First-principles data

Cu2GeTe3 [Imm2], compare: mixture by DFT (LDA) → V_LDA 25.37 Å³ per atom, LDA formation energy -0.044 eV/atom [expt.: Cu2GeTe3 (phase not stated): formation enthalpy -92 kJ/mol (298 K, EMF)]
monoclinic Al2CaO4 [P21/m, No. 11], compare: mixture by DFT (LDA) → V_LDA 9.99 Å³ per atom, LDA formation energy -3.437 eV/atom [expt.: Al2CaO4 (P21/c): volume 12.76 Å³/atom (diffraction), formation enthalpy -2320 kJ/mol (298 K, thermochemical tables)]
orthorhombic CoTaB [Pmmn, No. 59], compare: elements by DFT (LDA) → V_LDA 10.41 Å³ per atom, LDA formation energy -0.697 eV/atom, maximum local magnetic moment (LDA) 0.00 μB
Ca2ZnSi2O7 [P-421m], compare: mixture by DFT (LDA) → V_LDA 12.12 Å³ per atom, LDA formation energy -3.075 eV/atom [expt.: volume 12.80 Å³/atom (diffraction)]
Mg4NiCu [P6222], compare: mixture by DFT (LDA) → V_LDA 16.36 Å³ per atom, LDA formation energy -0.144 eV/atom
LiMgPdSb [F-43m], compare: mixture by DFT (LDA) → V_LDA 16.37 Å³ per atom, LDA formation energy -0.626 eV/atom
monoclinic NbTi5C4 [C2/m, No. 12], compare: mixture by DFT (LDA) → V_LDA 11.75 Å³ per atom, LDA formation energy -0.763 eV/atom, maximum local magnetic moment (LDA) 0.00 μB
orthorhombic ZnTi2N [Cmcm, No. 63], compare: mixture by DFT (LDA) → V_LDA 11.96 Å³ per atom, LDA formation energy -1.300 eV/atom
orthorhombic V3CAs [Cmcm, No. 63], compare: mixture by DFT (LDA) → V_LDA 11.44 Å³ per atom, LDA formation energy -0.608 eV/atom [expt.: volume 12.21 Å³/atom (diffraction)]
orthorhombic Au2Ca [Imma, No. 74], compare: elements by DFT (LDA) → V_LDA 20.92 Å³ per atom, LDA formation energy -0.715 eV/atom [expt.: volume 21.88 Å³/atom (diffraction)]
orthorhombic V2TaC [Cmcm, No. 63], compare: mixture by DFT (LDA) → V_LDA 11.30 Å³ per atom, LDA formation energy -0.436 eV/atom
monoclinic Zn3Au2Ba [C2/m, No. 12], compare: structure by DFT (LDA) → V_LDA 20.38 Å³ per atom, LDA formation energy -0.405 eV/atom